Computed values

With r²SCAN, we obtain for orthorhombic Ni2Pd [Pnma, orthorhombic] a volume per atom of 12.2 Å³ per atom.
With r²SCAN, we obtain for rhombohedral AgMg2NpO6 [R3, rhombohedral] a volume per atom of 12.3 Å³ per atom.
Calculations on rhombohedral LiTlGa2Cl8 [R-3, rhombohedral] with r²SCAN+rVV10 yield a volume per atom of 24.4 Å³ per atom.
With r²SCAN, we obtain for La3PdZn2 [P4/mmm] a volume per atom of 25.9 Å³ per atom.
Calculations on tetragonal YZrMn4Ge4 [P4/mmm, tetragonal] with r²SCAN yield a volume per atom of 17.2 Å³ per atom.
With r²SCAN+U, we obtain for monoclinic CaTiF5 [P21/c, monoclinic] a volume per atom of 14.7 Å³ per atom. Measurements on CaTiF5 (C2/c) find a volume of 14.94 Å³/atom (293 K, diffraction).
With r²SCAN, we obtain for tetragonal Ca5AgAu4 [P4/mmm, tetragonal] a volume per atom of 23.8 Å³ per atom.
Calculations on monoclinic CoAsTe [P21/c, monoclinic] with r²SCAN yield a volume per atom of 18.4 Å³ per atom.